Calculated properties

When a two-dimensional crystal of FeH2O2 (+1% in-plane biaxial strain) is calculated with WC, the vacuum work function is 1.47 eV. We ran PBE on ordered Sc0.5In0.5N [P3m1, No. 156] and found that its enthalpy of formation is -0.78 eV atom⁻¹. Experimentally, O2Ti (P42/mnm) at ambient pressure has a volume of 10.41 Å³/atom (diffraction). We ran SevenNet-0+D3(BJ) (machine-learned potential) on fluorite O2Ti [Fm-3m, No. 225] (at 6 GPa) and found that its atomic volume is 9.0 Å^3/atom. We ran GFN1-xTB (tight binding) on zincblende Si0.5Ge0.5 [F-43m, No. 216] and found that its calculated direct band gap is 1.857 eV. As measured, unstrained B2Mn (P6/mmm) has a volume of 7.93 Å³/atom (diffraction). When B2Mn [P6/mmm, No. 191] (+0.8% (0001) biaxial strain) is calculated with PBEsol, the atomic volume is 7.5 Å^3/atom. When CoAg2Al3 [P3m1] (-3% uniaxial strain along [1-100]) is calculated with PBE, the calculated energy band gap is 0.00 eV. We ran PET-OMat-S (machine-learned potential) on BaZrNi10 [P6/mmm] (remark: without LO-TO splitting) and found that its top zone-centre optical mode is 342 cm⁻¹. We ran PBE+D3 on HgGeO3 [R32] and found that its enthalpy of formation is -0.94 eV atom⁻¹. We ran r2SCAN on ordered Sn0.25Si0.75O2 [P-4m2, No. 115] and found that its calculated energy band gap is 4.30 eV. We ran MEAM (force field) on MnFe [P4/mmm] (+2.4% uniaxial strain along [001], other dimensions held) (remark: without LO-TO splitting) and found that its top zone-centre optical mode is 198 cm⁻¹. Experimentally, ScN (Fm-3m) has a bulk modulus of 221 GPa (powder, synchrotron XRD in a diamond anvil cell to 53.9 GPa). When h-ScN [P63/mmc] is calculated with PBEsol, the incompressibility is 171 GPa. We ran PBE on ordered Hf0.25Zr0.75O2 [Immm, No. 71] (remark: doubtful) and found that its electron effective mass m* is 0.84 m_0.